DFT results

LDA run on Pt3PdGe2Si2 (space group Pm) finished: atomic volume = 15.3 Å³/atom
MACE-MPA-0 (machine-learned potential) run on cubic BaZrO3, +2% isotropic strain within the (111) plane finished: atomic volume = 15.8 Å³/atom; vs expt.: unstrained BaZrO3 (Pm-3m): volume 14.73 Å³/atom (diffraction)
PBEsol run on ZrTi2PdSi4 (space group Pm), +0.5% isotropic strain within the (010) plane finished: atomic volume = 15.3 Å³/atom
BLYP run on GeTiO4 (space group Cmmm) finished: atomic volume = 10.6 Å³/atom
WC run on CdCuO2 (space group R3m), under uniaxial strain of +1% in the [0001] direction finished: atomic volume = 13.5 Å³/atom
MACE-MPA-0 (machine-learned potential) run on ZrClF (space group P63/mmc) finished: atomic volume = 23.4 Å³/atom
PET-OMat-S (machine-learned potential) run on Fe2PtPdNi4 (space group Amm2), under uniaxial strain of -0.5% in the [001] direction finished: atomic volume = 12.4 Å³/atom
PBE+U run on EuAuAs2 (space group Cmce) finished: atomic volume = 23.1 Å³/atom
CHGNet 0.3.0 (machine-learned potential) run on Ba2BiTaO6 (space group P4/mmm), under an applied pressure of 6 GPa finished: atomic volume = 15.7 Å³/atom
MACE-MPA-0 (machine-learned potential) run on CaPbSn2O6 (space group Amm2), under an applied pressure of 8 GPa finished: atomic volume = 12.9 Å³/atom
PBE run on wurtzite BP (space group P63mc) finished: atomic volume = 11.7 Å³/atom; vs expt.: BP (F-43m): volume 11.68 Å³/atom (diffraction)
PBEsol run on K2ZrWO6 (space group P4/mmm) finished: atomic volume = 13.2 Å³/atom
PBE run on Cd2ZnSeTe2 (space group P3m1), -0.75% isotropic strain within the (0001) plane finished: atomic volume = 31.9 Å³/atom
SevenNet-0 (machine-learned potential) run on NbGeSb (space group P4/nmm) finished: atomic volume = 19.5 Å³/atom
PBE run on Hf3V2Ru2In4 (space group Pbam) finished: atomic volume = 18.8 Å³/atom
PBEsol run on SnZr2CGe2 (space group I-4m2), -3% isotropic strain within the (001) plane finished: atomic volume = 22.9 Å³/atom